First-principles data

PbSi5C6 (space group P3m1, No. 156) / PET-OMat-S (machine-learned potential) / heat of formation: 0.2 eV atom⁻¹
Ge3C (space group P3m1) / r2SCAN+SOC (remark: doubtful: it includes the strain energy of another functional's geometry) / heat of formation: 0.6 eV atom⁻¹
CrFe3O6 (space group R3, No. 146) / DFT (LDA) / heat of formation: -1.9 eV atom⁻¹
AlCu (space group P-1, No. 2) / DFT (r2SCAN) (remark: doubtful: it includes the strain energy of another functional's geometry) / heat of formation: -0.2 eV atom⁻¹ [experimental value: AlCu (C2/m): formation enthalpy = -9.8 kcal/mol, or -0.212 eV/atom (298 K)]
PbTiCSn (space group P3m1, No. 156) / rev-vdW-DF2 / heat of formation: 0.4 eV atom⁻¹
rutile MgF2 (space group P42/mnm, No. 136) / DFT (LDA) / heat of formation: -3.8 eV atom⁻¹ [experimental value: formation enthalpy = -1124.2 kJ/mol (298 K)]
RbIn3Se2 (space group P6/mmm) / DFT-PBEsol / heat of formation: -0.3 eV atom⁻¹
SnGeSiS6 (space group P2, No. 3) / DFT-PBEsol / heat of formation: -0.2 eV atom⁻¹
In4GeO8 (space group C2/m, No. 12) / revPBE (remark: doubtful: it includes the strain energy of another functional's geometry) / heat of formation: -1.3 eV atom⁻¹
CoSi (space group P63/mmc, No. 194) / DFT-PBEsol / heat of formation: -0.5 eV atom⁻¹ [experimental value: CoSi (FeSi type, P213): formation enthalpy = -24 kcal/mol, or -0.52 eV/atom]
Ge2Sc2Te5 (space group Cm, No. 8) / optB88-vdW / heat of formation: -0.7 eV atom⁻¹
In3P2As (space group Pmm2, No. 25) / DFT (LDA) (remark: doubtful: it includes the strain energy of another functional's geometry) / heat of formation: -0.2 eV atom⁻¹
Na2VAlO4 (space group C2/m, No. 12), spins ferromagnetic / DFT-PBE / heat of formation: -2.3 eV atom⁻¹
ordered Zr0.25Ti0.75Si2 (space group C222, No. 21) / DFT (LDA) (remark: doubtful: it includes the strain energy of another functional's geometry) / heat of formation: -0.6 eV atom⁻¹
GeZrTi2O8 (space group I-4m2) / AM05 (remark: doubtful: it includes the strain energy of another functional's geometry) / heat of formation: -2.5 eV atom⁻¹
ordered In0.5Ga0.5P0.75As0.25 (space group R3m, No. 160) / SevenNet-0 (machine-learned potential) / heat of formation: -0.3 eV atom⁻¹
Zn2HgTe3 (space group I-4m2, No. 119) / PET-OMat-S (machine-learned potential) / heat of formation: -0.4 eV atom⁻¹
Al2NP (space group P-6m2) / optB88-vdW (remark: doubtful: it includes the strain energy of another functional's geometry) / heat of formation: -0.1 eV atom⁻¹
Co3AuSb8 (space group R-3, No. 148) / DFT-PBE / heat of formation: -0.1 eV atom⁻¹
hexagonal WSi2 / DFT-PBEsol (remark: doubtful: it includes the strain energy of another functional's geometry) / heat of formation: -0.4 eV atom⁻¹ [experimental value: WSi2 (I4/mmm): formation enthalpy = -94.1 kJ/mol (298 K)]
orthorhombic tridymite (SiO2) (space group C2221, No. 20) / WC (remark: doubtful: it includes the strain energy of another functional's geometry) / heat of formation: -2.8 eV atom⁻¹ [experimental value: SiO2 (P3221): formation enthalpy = -910.6 kJ/mol, or -3.146 eV/atom (298.15 K, CODATA key value)]
Al9PtNi2 (space group P4/mmm, No. 123) / DFT-PBEsol / heat of formation: -0.3 eV atom⁻¹
Ta2TiC3 (space group Immm) / DFT-PBEsol / heat of formation: -0.8 eV atom⁻¹
Ge3STe2 (space group I4/mmm, No. 139) / MACE-MPA-0 (machine-learned potential) / heat of formation: -0.1 eV atom⁻¹